compound; symmetry; theory; remark; volume per atom [Å³ per atom]; lab value
c-BP; -; DFT (PBE); -; 11.8; volume = 11.77 Å³/atom (diffraction)
ZrO2; Pnma, no. 62; MACE-MPA-0 (machine-learned potential); -; 21.9; ZrO2 (P21/c): volume = 11.73 Å³/atom (298 K, diffraction)
zinc-blende InP; F-43m; r2SCAN+D4; -; 25.5; volume = 25.03 Å³/atom (diffraction)
SnPbS2; R-3m, no. 166; DFT (PBE); -; 26.0; -
ordered CdS0.8Se0.2; Imm2, no. 44; Stillinger-Weber (force field); -; 25.4; -
TiHfS2Se2; P2/m, no. 10; r2SCAN+D3(BJ); -; 22.2; -
WAsI; Pm; rev-vdW-DF2; -; 23.4; -
ordered Mg0.5Cd0.5O; P4/mmm, no. 123; MACE-MPA-0 (machine-learned potential); -; 12.0; -
Cr; Im-3m; DFT (PBEsol); doubtful; 11.1; volume = 11.99 Å³/atom (diffraction)
AlN; -; MACE-MPA-0 (machine-learned potential); -; 10.7; volume = 10.43 Å³/atom (diffraction)
gamma′-Co3Al; -; EAM (force field); -; 9.8; -
ScLuS2; P4/mmm, no. 123; rev-vdW-DF2; -; 18.3; -